TiC [Cmmm] by SCAN+rVV10 -> energy of formation -0.23 eV/atom; vs observed: TiC (Fm-3m): formation enthalpy -44.1 kcal/mol (298 K, composition TiC0.996, corrected with newer TiO2 formation heat, combustion calorimetry)
VGaO₄ [I4₁/amd] by PET-MAD-S 1.6+D3(BJ) (machine-learned potential) -> elastic constant C44 100.3 GPa, Poisson's ratio (Hill average) 0.375
C₂₈H₂₄N₂O₄S₄ [P-1] by r²SCAN+D3(BJ) -> longest distance from C to its first shell of neighbours 1.484 Å
Au₂SiSe₃ [Cmc2₁] by SCAN -> hole mass (harmonic mean over directions) 0.741 m_e
InPd₂Sr [Pmma], -1% biaxial strain in the (001) plane by PET-MAD-S 1.6 (machine-learned potential) -> energy relative to the unstrained cell 1.649 meV/atom, mean in-plane stress, positive in tension -1.174 GPa
Al₄Ga₂P₃As₃ [P3m1] by MACE-MPA-0 (machine-learned potential) -> bulk modulus 84 GPa
Sn₃Ga₂Cd₂ [P-1] by BEEF-vdW -> density of states within about 0.2 eV of the Fermi level 0.393 states/eV per atom
Hg4SSe2Te [R3m] by PET-MAD-S 1.6 (machine-learned potential) -> lowest optical phonon at the zone centre (negative if imaginary) 17.36 cm⁻¹
Mo₂V₃NbSi₂ [Pmm2], +1.5% uniaxial strain along [010] by r2SCAN -> longest distance from Mo to its first shell of neighbours 2.948 Å, mean transverse strain -0.339 %
GeBi₂Se₂Te₂ [R-3m] by LAK (remark: doubtful: it includes the strain energy of another functional's geometry) -> energy of formation 0.17 eV/atom
LaNd2SnO [P4/mmm], +2% biaxial strain in the (001) plane, other dimensions held by PET-OMat-S (machine-learned potential) -> energy relative to the unstrained cell 9.647 meV/atom, mean in-plane stress, positive in tension 2.883 GPa
RbCsBr₂Cl₄ [R-3m] by HSE06 -> volume 33.8 Å³/atom
In₆AgZnAu₄Y₄Sr₂ [Imm2] by r²SCAN+rVV10 -> density of states within about 0.4 eV of the Fermi level 0.376 states/eV per atom
GaAgS₂ [P3m1], -1.5% uniaxial strain along [11-20] by GLLB-SC (remark: doubtful: the cells may differ in a second way, such as a distortion that only some of them made, so their differences needn't come from the stated change) -> mean electron mass 0.16 m_e
AlLuH₆ [R-3m] by HSEsol -> computed smallest direct gap 3.628 eV
Sr2AuSn [Amm2], on the lattice of Sr2AuAl by PBEsol -> bulk modulus 44 GPa
Mo₃Hf₂N₄ [P-3m1] by RPA@r²SCAN -> energy of formation -0.87 eV/atom
SnPb₂MgTe₄ [P2/m] by HISS -> computed smallest direct gap 0.807 eV
CoNb₁₅ [Cmmm], +1.6% uniaxial strain along [010] by HSE06 -> computed band gap 0.00 eV
BeHgZn2Se4 [R3m], +3% uniaxial strain along [0001] by HSE06 -> computed smallest direct gap 1.102 eV
RhMnTiGe [F-43m] by MS2 -> hole mass (harmonic mean over directions) 0.400 m_e
alpha-CdP₂, -1% biaxial strain in the (100) plane by HSE12 -> computed smallest direct gap 2.799 eV; vs observed: unstrained CdP2 (P43212): band gap 2.02 eV (single crystal, 293 K)
MoNb₄Ge₃ [I4/mcm] by PET-MAD-S 1.6 (machine-learned potential) -> volume 16.3 Å³/atom
In₈Co₂CaSr [Pmm2] by r2SCAN -> density of states within about 0.4 eV of the Fermi level 0.386 states/eV per atom